Computed values

Crystal & Symmetry & System & Functional & Result & expt. \\
\hline
TaOs & C2/c & - & r2SCAN & length of lattice vector a 5.442 Å; lattice parameter b 9.211 Å; c-axis lattice parameter 3.152 Å; theoretical density 19.13 g/cm^3; average nearest-neighbor distance ⟨d$_{NN}$⟩ 2.700 Å; mean separation ⟨d⟩ between osmium and its 14 closest neighbors 2.942 Å & - \\
Pd$_{4}$NiAlP & P4/mmm & - & r2SCAN & length of lattice vector a 3.881 Å; c-axis lattice parameter 6.523 Å & - \\
ST12 Ge & - & Mn on a lattice site (site 1 of 2), 1 of 48 replaced & r2SCAN & length of lattice vector a 5.958 Å; c-axis lattice parameter 7.102 Å; average distance from the dopant site to its 4 nearest neighbors 2.517 Å; relative change in mean atomic volume 0.124 % & - \\
Sc3As2Te & P63/mmc & Cl substituting for Te, 1 in 8 & r2SCAN & length of lattice vector a 3.944 Å; c-axis lattice parameter 19.51 Å; average distance from the dopant site to its 6 nearest neighbors 2.999 Å; relative change in mean atomic volume -0.586 % & - \\
In$_{2}$Ga$_{3}$AlAs$_{6}$ & P2 & - & r2SCAN & length of lattice vector a 5.811 Å; lattice parameter b 5.836 Å; c-axis lattice parameter 9.166 Å & - \\
NbPtGe & Pnma & - & r2SCAN & length of lattice vector a 6.525 Å; lattice parameter b 3.903 Å; c-axis lattice parameter 7.553 Å; theoretical density 12.45 g/cm^3; average nearest-neighbor distance ⟨d$_{NN}$⟩ 2.526 Å; mean separation ⟨d⟩ between platinum and its 4 closest neighbors 2.493 Å & a = 6.447, b = 3.927, c = 7.502 Å (powder XRD, on the paper's own axes) \\
LiGaSi$_{2}$O$_{6}$ clinopyroxene & C2/c & - & HSE06 & length of lattice vector a 9.592 Å; lattice parameter b 8.630 Å; c-axis lattice parameter 5.276 Å & a = 9.593, b = 8.584, c = 5.284 Å (powder, 295 K, X-ray diffraction, on the paper's own axes) \\
NaBaCoH$_{6}$ & F$\bar{4}$3m & - & r2SCAN & length of lattice vector a 7.574 Å & - \\
Fe2AlB2 & P4/mbm & Pb substituting for Al, 1 in 6 & r2SCAN & length of lattice vector a 5.625 Å; c-axis lattice parameter 2.902 Å; average distance from the dopant site to its 14 nearest neighbors 2.603 Å; relative change in mean atomic volume 4.348 % & - \\
Hf2SnGeO8 & Pm & Ga substituting for Sn, 1 in 4 & r2SCAN & length of lattice vector a 4.694 Å; lattice parameter b 3.130 Å; c-axis lattice parameter 9.417 Å; average distance from the dopant site to its 6 nearest neighbors 1.999 Å; relative change in mean atomic volume -0.831 % & - \\
Ti$_{3}$Ir$_{2}$Ge$_{3}$ & P$\bar{6}$2m & Al atom occupying a Ge lattice site, 1 of 9 replaced & r2SCAN & length of lattice vector a 7.041 Å; c-axis lattice parameter 2.927 Å; average distance from the dopant site to its 10 nearest neighbors 2.793 Å; relative change in mean atomic volume -0.340 % & - \\
δ-AuSn & P6$_{3}$/mmc & - & r2SCAN & length of lattice vector a 4.358 Å; c-axis lattice parameter 5.594 Å & a = 4.328 Å (NiAs type) \\
Ra$_{2}$MgSb$_{2}$ & Ibam & Ge atom occupying a Sb lattice site, 1 of 12 replaced & HSE06 & length of lattice vector a 7.599 Å; lattice parameter b 14.65 Å; c-axis lattice parameter 7.184 Å; average distance from the dopant site to its 2 nearest neighbors 2.785 Å; relative change in mean atomic volume -0.623 % & - \\
LiZnBO$_{3}$ & P$\bar{1}$ & Ga atom occupying a B lattice site (site 2 of 2), 1 of 8 replaced & r2SCAN & length of lattice vector a 5.073 Å; lattice parameter b 6.210 Å; c-axis lattice parameter 8.098 Å; average distance from the dopant site to its 3 nearest neighbors 1.793 Å; relative change in mean atomic volume 4.494 % & - \\
ordered CdS$_{0.2}$Te$_{0.8}$ & I$\bar{4}$m2 & Cl atom occupying a S lattice site, 1 of 5 replaced & r2SCAN & length of lattice vector a 4.587 Å; c-axis lattice parameter 31.89 Å; average distance from the dopant site to its 4 nearest neighbors 2.901 Å; relative change in mean atomic volume 1.500 % & - \\
ordered SrMg$_{0.25}$Zn$_{0.75}$ & Pmm2 & - & r2SCAN & length of lattice vector a 4.713 Å; lattice parameter b 4.730 Å; c-axis lattice parameter 11.97 Å & - \\
RhPtCu$_{2}$ & R3m & - & r2SCAN & length of lattice vector a 2.673 Å; c-axis lattice parameter 25.73 Å; theoretical density 13.30 g/cm^3; average nearest-neighbor distance ⟨d$_{NN}$⟩ 2.623 Å; shortest interatomic distance d$_{min}$ 2.603 Å & - \\
GeSiCSn & I212121 & As substituting for Sn, 1 in 8 & r2SCAN & length of lattice vector a 5.127 Å; lattice parameter b 5.347 Å; c-axis lattice parameter 10.36 Å; average distance from the dopant site to its 2 nearest neighbors 2.279 Å; relative change in mean atomic volume -0.958 % & - \\
TaSi$_{2}$ & P3$_{2}$12 & La atom occupying a Ta lattice site, 1 of 9 replaced & r2SCAN & length of lattice vector a 4.852 Å; c-axis lattice parameter 6.711 Å; average distance from the dopant site to its 10 nearest neighbors 2.875 Å; relative change in mean atomic volume 5.456 % & - \\
SrHfPt & P4/nmm & Sc substituting for Hf, 1 in 8 & r2SCAN & length of lattice vector a 4.681 Å; c-axis lattice parameter 7.429 Å; average distance from the dopant site to its 4 nearest neighbors 2.721 Å; relative change in mean atomic volume -0.051 % & - \\
PdP2 & Pa-3 & Ag substituting for Pd, 25% Ag & r2SCAN & length of lattice vector a 5.804 Å; average distance from the dopant site to its 6 nearest neighbors 2.505 Å; relative change in mean atomic volume 3.547 % & - \\
Ba$_{2}$InGaO$_{5}$ & Ima2 & Zn atom occupying a Ga lattice site, 1 of 4 replaced & PBEsol & length of lattice vector a 15.50 Å; lattice parameter b 6.110 Å; c-axis lattice parameter 5.906 Å; average distance from the dopant site to its 4 nearest neighbors 1.927 Å; relative change in mean atomic volume 0.112 % & - \\
LaPd$_{2}$GaGe & P4/nmm & - & r2SCAN & length of lattice vector a 4.345 Å; c-axis lattice parameter 10.32 Å; theoretical density 8.423 g/cm^3; average nearest-neighbor distance ⟨d$_{NN}$⟩ 2.678 Å; shortest interatomic distance d$_{min}$ 2.487 Å & - \\
ordered Sn$_{0.25}$Ge$_{0.75}$Se$_{2}$ & C2 & Si atom occupying a Ge lattice site (site 2 of 2), 16.7% Si-doped & HSE06 & length of lattice vector a 8.583 Å; lattice parameter b 9.640 Å; c-axis lattice parameter 8.593 Å; average distance from the dopant site to its 4 nearest neighbors 2.280 Å; relative change in mean atomic volume -0.874 % & - \\
MnAl3 & I4/mmm & - & PBEsol & length of lattice vector a 3.748 Å; c-axis lattice parameter 7.838 Å & - \\
VGa$_{3}$ & I4/mmm & Sn atom occupying a Ga lattice site (site 2 of 2), 1 of 27 replaced & r2SCAN & length of lattice vector a 3.722 Å; c-axis lattice parameter 8.444 Å; average distance from the dopant site to its 12 nearest neighbors 2.815 Å; relative change in mean atomic volume 1.642 % & - \\
Cd$_{4}$MgSeTe$_{4}$ & P1 & - & HSE06 & length of lattice vector a 4.570 Å; lattice parameter b 7.903 Å; c-axis lattice parameter 10.18 Å; theoretical density 5.262 g/cm^3; average nearest-neighbor distance ⟨d$_{NN}$⟩ 2.747 Å; mean separation ⟨d⟩ between selenium and its 4 closest neighbors 2.671 Å & - \\
BaPbZr$_{2}$O$_{6}$ & Cm & F atom occupying an O lattice site (site 2 of 4), 1 of 24 replaced & r2SCAN & length of lattice vector a 5.960 Å; lattice parameter b 5.924 Å; c-axis lattice parameter 8.421 Å; average distance from the dopant site to its 3 nearest neighbors 2.436 Å; relative change in mean atomic volume 0.548 % & - \\
Cu2ZnSnS4 & I-42m & Au substituting for Cu, 1 in 10 & r2SCAN & length of lattice vector a 5.421 Å; c-axis lattice parameter 10.93 Å; average distance from the dopant site to its 4 nearest neighbors 2.588 Å; relative change in mean atomic volume 1.364 % & - \\
epsilon-In$_{2}$S$_{3}$ & - & Fe atom occupying an In lattice site, 1 of 16 replaced & r2SCAN & length of lattice vector a 6.573 Å; c-axis lattice parameter 17.67 Å; average distance from the dopant site to its 6 nearest neighbors 2.512 Å; relative change in mean atomic volume -1.215 % & - \\
SiP & - & free-standing 2D crystal & r2SCAN & length of lattice vector a 3.533 Å; z$_{max}$ − z$_{min}$ of the atomic positions 4.308 Å & - \\
CdZn$_{3}$SeTe$_{3}$ & R3m & Bi atom occupying a Te lattice site (site 3 of 3), 1 of 12 replaced & r2SCAN & length of lattice vector a 4.320 Å; c-axis lattice parameter 42.70 Å; average distance from the dopant site to its 4 nearest neighbors 2.681 Å; relative change in mean atomic volume 0.445 % & - \\